At the DFT (PBE) level, La₄AuSbO₄ (#65) shows a volume of 22.4 Å³ per atom.
According to DFT (r2SCAN), K2NaSbS3 (Cc) has a volume of 27.9 Å³ per atom.
According to hybrid DFT (HSE06), Li₂ZnTiO₄ (#6) has a volume of 11.3 Å³ per atom.
At the r²SCAN+D4 level, β-Se₂Br₂ shows a volume of 32.6 Å³ per atom. When it is measured, the volume is 32.36 Å³/atom (diffraction).
At the DFT (r2SCAN) level, Ba₃Y₄O₉ (#155) shows a volume of 17.1 Å³ per atom.
At the DFT (PBE) level, CePt3 (Pm-3m) shows a volume of 18.1 Å³ per atom.
At the DFT (r2SCAN) level, CaLuNiGe₃ (#65) shows a volume of 19.7 Å³ per atom.
According to r²SCAN+U, MnF₃ (#20) has a volume of 11.7 Å³ per atom. In experiments on MnF3 (C2/c), the volume is 12.55 Å³/atom (diffraction).
At the r²SCAN+rVV10 level, Ca₇N (#12) shows a volume of 34.1 Å³ per atom.
According to r²SCAN+rVV10, Sr₂CoRuO₆ (#12) has a volume of 11.8 Å³ per atom.
At the HSEsol level, 2H-PbI₂ shows a volume of 42.7 Å³ per atom. Experiment gives it a volume of 41.79 Å³/atom (diffraction).
At the r²SCAN+U level, Fe₂MoO₆ (#5) shows a volume of 17.6 Å³ per atom.